First-principles data

Al<sub>2</sub>MgBaSi (space group Imm2) by r2SCAN+D3(BJ)-ATM => D(E) averaged from about 0.4 eV below to about 0.4 eV above E<sub>F</sub> 0.287 states/eV per atom
Hf4Bi2SbP (space group P-3m1) by rSCAN => D(E) averaged from about 0.4 eV below to about 0.4 eV above E<sub>F</sub> 0.300 states/eV per atom
V6GeSb (space group Pm-3) by r2SCAN+SOC => D(E) averaged from about 0.4 eV below to about 0.4 eV above E<sub>F</sub> 1.068 states/eV per atom
In<sub>6</sub>ZrMg (space group P4/mmm), magnesium-site copper (CuMg), 1 out of 4 by HSE06 => D(E) averaged from about 0.4 eV below to about 0.4 eV above E<sub>F</sub> 0.386 states/eV per atom
CuPt (space group Pmc2<sub>1</sub>) by PBEsol => D(E) averaged from about 0.4 eV below to about 0.4 eV above E<sub>F</sub> 0.712 states/eV per atom
PdTa (space group P4/nmm), tantalum-site cadmium (CdTa), 1 out of 16 by PBEsol => D(E) averaged from about 0.4 eV below to about 0.4 eV above E<sub>F</sub> 0.511 states/eV per atom
Al<sub>2</sub>GaY (space group P4/mmm), aluminum-site thallium (TlAl), 1 out of 16 by r²SCAN => D(E) averaged from about 0.4 eV below to about 0.4 eV above E<sub>F</sub> 0.330 states/eV per atom
cubic Laves phase Cr<sub>2</sub>Nb, chromium-site palladium (PdCr), 1 out of 16 by r²SCAN => D(E) averaged from about 0.4 eV below to about 0.4 eV above E<sub>F</sub> 1.038 states/eV per atom
BiSr<sub>8</sub>Sb<sub>5</sub> (space group I-4), neutral bismuth-on-antimony antisite (BiSb) (site 1 of 2), 28 atoms/cell by PBEsol => D(E) averaged from about 0.4 eV below to about 0.4 eV above E<sub>F</sub> 0.718 states/eV per atom
La8RuIrPt2 (space group P2/m) by r2SCAN+SOC => D(E) averaged from about 0.4 eV below to about 0.4 eV above E<sub>F</sub> 0.915 states/eV per atom
D022 Al<sub>3</sub>V, vanadium-site rhodium (Rh<sub>V</sub>), 1 out of 9 by r2SCAN+SOC => D(E) averaged from about 0.4 eV below to about 0.4 eV above E<sub>F</sub> 0.251 states/eV per atom
GaIn<sub>5</sub>N<sub>4</sub>Sb<sub>2</sub> (space group Cm) by r²SCAN => D(E) averaged from about 0.4 eV below to about 0.4 eV above E<sub>F</sub> 0.126 states/eV per atom
Sn<sub>2</sub>AuCo (space group P-3m1), cobalt-site iron (FeCo), 1 out of 9 by r²SCAN => D(E) averaged from about 0.4 eV below to about 0.4 eV above E<sub>F</sub> 0.543 states/eV per atom, spin polarization near the Fermi level 0.45 %, largest local spin magnetic moment μ<sub>spin</sub> 2.528 μ_B
Nb6WMo5 (space group Immm) by BEEF-vdW => D(E) averaged from about 0.4 eV below to about 0.4 eV above E<sub>F</sub> 0.706 states/eV per atom
L12 Fe<sub>3</sub>Ge by r2SCAN+rVV10 => D(E) averaged from about 0.4 eV below to about 0.4 eV above E<sub>F</sub> 0.495 states/eV per atom, largest local spin magnetic moment μ<sub>spin</sub> 2.751 μ_B; vs experiment: ordered moment 2.2 μB (for Fe, magnetization and Mossbauer spectroscopy)
Pd<sub>9</sub>SrBa<sub>2</sub> (space group C2/m), neutral palladium vacancy (VPd) (site 1 of 3), 36 atoms/cell by HSE06 => D(E) averaged from about 0.4 eV below to about 0.4 eV above E<sub>F</sub> 0.525 states/eV per atom